Computed values

We ran MACE-MPA-0 (machine-learned potential) on rhombohedral Sn₃GeSi₁₀ (R3m) and found that its formation energy is 0.10 eV/atom.

When hexagonal Ti₂CuAg₃ (P6̄m2) (+0.75% (112̄0) biaxial strain) is calculated with DFT-PBEsol, the density of states within about 0.2 eV of the Fermi level is 0.755 states/eV per atom, the energy relative to the unstrained cell is 1.216 meV/atom and the mean in-plane stress, positive in tension is 1.663 GPa.

As measured, V2O5 (Pmmn) has a smallest direct gap of 2.3 eV (powder, diffuse reflectance). When beta-vanadium pentoxide (P2₁/m) is calculated with TPSS, the calculated smallest direct gap is 1.856 eV.

We ran SevenNet-0 (machine-learned potential) on Mg2YNbO6 (R3) and found that its lowest optical phonon at the zone centre (negative if imaginary) is 158.1 cm⁻¹.